Calculations on Cu4RuNb (F-43m, no. 216) with HSE06 yield a νH of 0.390. With PBEsol, we obtain for Co4CuSe8 (F-43m) a νH of 0.367, a longitudinal sound velocity vl (polycrystalline) of 3.786 km s⁻¹, a vt (polycrystal) of 1.733 km s⁻¹ and a ΘD (elastic) of 222.3 K. Calculations on NiCa2O4 (Fd-3m, no. 227) with PBEsol yield a νH of 0.317, a longitudinal sound velocity vl (polycrystalline) of 7.117 km s⁻¹, a vt (polycrystal) of 3.686 km s⁻¹ and a ΘD (elastic) of 520.7 K. With PBEsol, we obtain for SnMn3C (Cmcm, no. 63) a νH of 0.325, a longitudinal sound velocity vl (polycrystalline) of 5.566 km s⁻¹, a vt (polycrystal) of 2.835 km s⁻¹ and a ΘD (elastic) of 410.3 K. Calculations on Cu3Au-type PbPt3 with r²SCAN yield a νH of 0.384, a longitudinal sound velocity vl (polycrystalline) of 3.657 km s⁻¹, a vt (polycrystal) of 1.586 km s⁻¹ and a ΘD (elastic) of 206.9 K. With r²SCAN, we obtain for AlSrO3 (Pm-3m, no. 221) a νH of 0.288, a longitudinal sound velocity vl (polycrystalline) of 7.537 km s⁻¹, a vt (polycrystal) of 4.115 km s⁻¹ and a ΘD (elastic) of 615.3 K. With PBEsol, we obtain for Ni2SiO4 (Fd-3m) a νH of 0.320, a longitudinal sound velocity vl (polycrystalline) of 7.992 km s⁻¹, a vt (polycrystal) of 4.110 km s⁻¹ and a ΘD (elastic) of 653.5 K. In experiments on Ni2SiO4 (Fd-3m), the longitudinal speed of sound is 8.21 km/s (spinel, polycrystal, sample density 5.12 g/cm3), the transverse speed of sound is 4.5 km/s (spinel, polycrystal, sample density 5.12 g/cm3) and the Debye temperature is 708 K (single crystal, from elastic constants, mean sound speed from measured single-crystal elastic constants). In experiments on Ni2SiO4 (olivine, Pnma), the Poisson's ratio is 0.29 (single crystal, 298 K, Hill average of single-crystal constants, Brillouin scattering). With PBEsol, we obtain for Ga2Sc6N (Fm-3m, no. 225) a νH of 0.220, a longitudinal sound velocity vl (polycrystalline) of 6.188 km s⁻¹, a vt (polycrystal) of 3.709 km s⁻¹ and a ΘD (elastic) of 464.3 K. With PBEsol, we obtain for ZnCoZrSc (F-43m, no. 216) a νH of 0.362. Calculations on Nb3Sr4LiO12 (Im-3m, no. 229) with MACE-MPA-0 (machine-learned potential) yield a νH of 0.254, a longitudinal sound velocity vl (polycrystalline) of 6.425 km s⁻¹, a vt (polycrystal) of 3.689 km s⁻¹ and a ΘD (elastic) of 511.9 K. Calculations on AlFeMn2Nb2 (Cmcm, no. 63) with r²SCAN yield a νH of 0.234, a longitudinal sound velocity vl (polycrystalline) of 5.891 km s⁻¹, a vt (polycrystal) of 3.473 km s⁻¹ and a ΘD (elastic) of 475.0 K. Calculations on ScKTeS (C2/m, no. 12) with r²SCAN yield a νH of 0.297, a longitudinal sound velocity vl (polycrystalline) of 3.916 km s⁻¹, a vt (polycrystal) of 2.105 km s⁻¹ and a ΘD (elastic) of 229.4 K.